{"compound": "NaInTiF6", "space_group": "P312", "method": "HSE06", "calculated widest band gap in the vicinity of the Fermi level [eV]": 4.147, "calculated HOMO-LUMO energy gap ΔEHL [eV]": 4.147}
{"compound": "HfTi2GeO8", "space_group": "Cm", "system": "Zr substituting for Ti (5-fold site), 1 in 6", "method": "HSE06", "calculated widest band gap in the vicinity of the Fermi level [eV]": 4.405, "calculated HOMO-LUMO energy gap ΔEHL [eV]": 4.405}
{"compound": "In4Ga2AlP7", "space_group": "R3m", "method": "r²SCAN", "calculated widest band gap in the vicinity of the Fermi level [eV]": 1.144, "calculated HOMO-LUMO energy gap ΔEHL [eV]": 1.144}
{"compound": "ordered MgGe0.5Si0.5O3", "space_group": "P21/c", "system": "neutral Si vacancy (VSi), 40-atom cell", "method": "r²SCAN", "calculated widest band gap in the vicinity of the Fermi level [eV]": 4.225, "calculated HOMO-LUMO energy gap ΔEHL [eV]": 0.054}
{"compound": "GeSb2Te4", "space_group": "R3m", "method": "MN15", "remark": "doubtful", "calculated widest band gap in the vicinity of the Fermi level [eV]": 1.419, "calculated HOMO-LUMO energy gap ΔEHL [eV]": 1.419}
{"compound": "WO3", "space_group": "Pbcm", "system": "S replacing O (SO) (site 1 of 3), 1 in 24", "observed": "WO3 (P21/c): band gap = 2.8 eV (n-type)", "method": "LDA", "calculated widest band gap in the vicinity of the Fermi level [eV]": 0.789, "calculated HOMO-LUMO energy gap ΔEHL [eV]": 0.789}
{"compound": "ordered In0.25Ga0.75As", "space_group": "P3m1", "observed": "In0.25Ga0.75As (alloy, F-43m): band gap = 1.18 eV (film, strained on GaAs, optical measurement)", "method": "r2SCAN+D3(BJ)", "calculated widest band gap in the vicinity of the Fermi level [eV]": 0.457, "calculated HOMO-LUMO energy gap ΔEHL [eV]": 0.457}
{"compound": "chalcopyrite CuGaTe2", "space_group": "I-42d", "system": "Sb replacing Ga (SbGa), 1 in 10", "observed": "undoped CuGaTe2 (chalcopyrite, I-42d): band gap = 1.24 eV", "method": "GW (G0W0 from PBE)", "remark": "doubtful: the step to a band edge, which was taken from another method's bands, may not hold here", "calculated widest band gap in the vicinity of the Fermi level [eV]": 0.845, "calculated HOMO-LUMO energy gap ΔEHL [eV]": 0.845}
{"compound": "Sr2MnS2F2", "space_group": "P-4m2", "system": "In substituting for Mn, 1 in 4", "method": "r2SCANh", "remark": "doubtful: the moment doesn't fit the electron count, so bands are partly filled on this k-mesh", "calculated widest band gap in the vicinity of the Fermi level [eV]": 1.629, "calculated HOMO-LUMO energy gap ΔEHL [eV]": 0.000, "net spin magnetisation per cell [μB]": 4.5, "maximum atom-resolved spin moment [μB]": 4.393}
{"compound": "Cd2Hg3Zn3Te8", "space_group": "P-4", "system": "Ga substituting for Zn (site 2 of 2), 1 in 6", "method": "HSE06", "calculated widest band gap in the vicinity of the Fermi level [eV]": 0.799, "calculated HOMO-LUMO energy gap ΔEHL [eV]": 0.000}
{"compound": "beta-ZnP2", "space_group": "P21/c", "observed": "band gap = 1.6 eV (a direct gap, at an unstated temperature, from exciton absorption spectra)", "method": "DD-r2SCANH", "calculated widest band gap in the vicinity of the Fermi level [eV]": 1.551, "calculated HOMO-LUMO energy gap ΔEHL [eV]": 1.551}
{"compound": "rhombohedral graphite (C)", "space_group": "R-3m", "system": "substitutional Cl impurity (ClC), 1 in 64", "observed": "undoped C (phase not stated): band gap = 5.5 eV (293 K, insulating carbon)", "method": "HSE06", "remark": "doubtful: the cell's symmetry or starting geometry may have kept it from a lower structure", "calculated widest band gap in the vicinity of the Fermi level [eV]": 0.323, "calculated HOMO-LUMO energy gap ΔEHL [eV]": 0.000}
{"compound": "ordered Mg0.75Hg0.25S", "space_group": "Cmmm", "system": "neutral S vacancy (VS) (next to 1 Hg and 5 Mg), 32-atom cell", "method": "r2SCAN+D3(BJ)", "calculated widest band gap in the vicinity of the Fermi level [eV]": 1.321, "calculated HOMO-LUMO energy gap ΔEHL [eV]": 1.321}
{"compound": "AgAlTe2", "space_group": "I-42d", "observed": "band gap = 2.27 eV", "method": "rev-vdW-DF2", "calculated widest band gap in the vicinity of the Fermi level [eV]": 1.091, "calculated HOMO-LUMO energy gap ΔEHL [eV]": 1.091}
{"compound": "double perovskite Ba2MgTeO6", "system": "W replacing Te (WTe), 1 in 4", "method": "SCAN+rVV10", "calculated widest band gap in the vicinity of the Fermi level [eV]": 3.208, "calculated HOMO-LUMO energy gap ΔEHL [eV]": 3.208}
{"compound": "LaAuS2", "space_group": "Pc", "method": "DD-r2SCANH", "calculated widest band gap in the vicinity of the Fermi level [eV]": 3.063, "calculated HOMO-LUMO energy gap ΔEHL [eV]": 3.063}
{"compound": "zinc-blende GaN", "space_group": "F-43m", "system": "Ag replacing Ga (AgGa), 1 in 16", "observed": "undoped GaN (zincblende, F-43m): band gap = 3.3 eV (0 K, direct)", "method": "HSE06", "calculated widest band gap in the vicinity of the Fermi level [eV]": 1.615, "calculated HOMO-LUMO energy gap ΔEHL [eV]": 0.000, "net spin magnetisation per cell [μB]": 2, "maximum atom-resolved spin moment [μB]": 0.359}
{"compound": "Rb2CaCdF6", "space_group": "Fm-3m", "method": "r²SCAN", "calculated widest band gap in the vicinity of the Fermi level [eV]": 5.868, "calculated HOMO-LUMO energy gap ΔEHL [eV]": 5.868}
{"compound": "cinnabar-type HgSe", "space_group": "P3221", "system": "Pb replacing Hg (PbHg), 1 in 12", "observed": "undoped HgSe (F-43m): band gap = 0.0 eV (zero-gap material)", "method": "DD-RSH-CAM", "calculated widest band gap in the vicinity of the Fermi level [eV]": 1.176, "calculated HOMO-LUMO energy gap ΔEHL [eV]": 1.176}
{"compound": "ordered In0.2Ga0.8N", "space_group": "Cm", "system": "neutral Ga vacancy (VGa) (site 1 of 4), 30-atom cell", "observed": "In0.2Ga0.8N (alloy, P63mc): band gap = 2.4 eV (film, 298 K, n-type, corrected for Fermi energy using interpolated electron mass, resonant Raman scattering)", "method": "GW (G0W0 from r2SCAN)", "calculated widest band gap in the vicinity of the Fermi level [eV]": 0.730}
{"compound": "wolframite InNbO4", "system": "Al replacing In (AlIn), 25% Al", "method": "HSE06", "calculated widest band gap in the vicinity of the Fermi level [eV]": 4.896, "calculated HOMO-LUMO energy gap ΔEHL [eV]": 4.896}
{"compound": "MgAl4O7", "space_group": "C2/c", "system": "Ga replacing Al (GaAl) (site 2 of 2), 1 in 16", "method": "HSE06", "calculated widest band gap in the vicinity of the Fermi level [eV]": 6.025, "calculated HOMO-LUMO energy gap ΔEHL [eV]": 6.025}
{"compound": "chalcopyrite ZnGeP2", "system": "Mo replacing Zn (MoZn), 1 in 8", "observed": "undoped ZnGeP2 (I-42d): band gap = 2.2 eV", "method": "HSE06", "calculated widest band gap in the vicinity of the Fermi level [eV]": 1.024, "calculated HOMO-LUMO energy gap ΔEHL [eV]": 1.024}
{"compound": "RhSnS", "space_group": "P-1", "method": "r²SCAN", "calculated widest band gap in the vicinity of the Fermi level [eV]": 0.252, "calculated HOMO-LUMO energy gap ΔEHL [eV]": 0.252}